{"formula": "Re2MnO8", "sg": "P-3m1", "case": "+1.5% biaxial strain in the (0001) plane", "xc": "r2SCAN+rVV10", "remark": "not the ground state; doubtful", "cell volume per atom [Å3/atom]": 15}
{"formula": "C6H10Cl4N4Sn", "sg": "P-1", "case": "at 1.5 GPa", "xc": "rVV10", "cell volume per atom [Å3/atom]": 12}
{"formula": "BiAg2SbS2Cl4", "sg": "Amm2", "xc": "PET-MAD-S 1.6+D3(BJ) (machine-learned potential)", "cell volume per atom [Å3/atom]": 24}
{"formula": "Cd2ScPd3", "sg": "P4/mmm", "xc": "BEEF-vdW", "cell volume per atom [Å3/atom]": 18}
{"formula": "thortveitite-type Mg2As2O7", "case": "-1% uniaxial strain along [010]", "xc": "PET-OMat-S (machine-learned potential)", "cell volume per atom [Å3/atom]": 12, "experimental value": "unstrained Mg2As2O7 (C2/m): volume 11.77 Å³/atom (diffraction)"}
{"formula": "AlNb4C2", "sg": "R-3m", "xc": "PET-MAD-S 1.6 (machine-learned potential)", "cell volume per atom [Å3/atom]": 14}
{"formula": "Lu2Sr2O5", "sg": "P4/mmm", "xc": "MACE-MPA-0 (machine-learned potential)", "cell volume per atom [Å3/atom]": 16}
{"formula": "InV3", "sg": "P4/mmm", "xc": "HSE06", "cell volume per atom [Å3/atom]": 15}